Calculated properties

When 1T-NbSe2 (space group P-3m1) is calculated with optB88-vdW, the density of electronic states g(E) within roughly 0.2 eV on either side of the Fermi level is 0.624 states/eV per atom and the average Fermi velocity is 4.405 10⁵ m/s. We ran r2SCAN meta-GGA on RbLiO6 (space group C2/m) and found that its ⟨dNN⟩ (Li site, 14-fold coordination) is 2.717 angstrom. When tetragonal GdOCl (space group P4/nmm, no. 129) (uniaxial strain ε = -3% along [001]) is calculated with GAM, the average volume per atom is 18.3 Å³ per atom. We ran MGGAC on orthorhombic CdAg₂GeS₂Se₂ (space group Fmm2, no. 42) (remark: doubtful) and found that its hole effective mass (harmonic mean over directions) is 0.878 mₑ. We ran r2SCAN meta-GGA on orthorhombic Al₂CdZnCu₄Te₈ (space group Amm2, no. 38) (+0.5% (001) biaxial strain) and found that its average volume per atom is 27.9 Å³ per atom. When tetragonal USeAs (space group P4/nmm, no. 129) is calculated with DFT (PBEsol), the lowest zone-center optical phonon frequency (negative if imaginary) is 64.34 cm⁻¹. When rhombohedral Mo₄Se₃ (space group R3̄m, no. 166) is calculated with PET-OMAD-S (machine-learned potential), the lowest zone-center optical phonon frequency (negative if imaginary) is -39.46 cm⁻¹. We ran DFT (PBEsol) on Ag2CuPS4 (space group C2) and found that its calculated Eg is 1.06 eV. When monoclinic Pd₄ZrHf₃Ge₄ (space group Pm, no. 6) (+1% (001) biaxial strain) is calculated with optB88-vdW, the average volume per atom is 17.5 Å³ per atom. When K2HfRuO6 (space group Fm-3m) is calculated with r2SCAN meta-GGA, the average volume per atom is 12.6 Å³ per atom. We ran HSE06@PBE on monoclinic Bi₂STe₂ (space group Cm, no. 8) and found that its calculated Eg is 0.82 eV. In experiments on Bi2STe2 (R-3m), the band gap is 0.22 eV (polycrystal, from the Seebeck coefficient against temperature). When cubic CoFe₄Nb (space group F4̄3m, no. 216) is calculated with HSE06 hybrid DFT (remark: doubtful), the E_f is 0.08 eV atom⁻¹.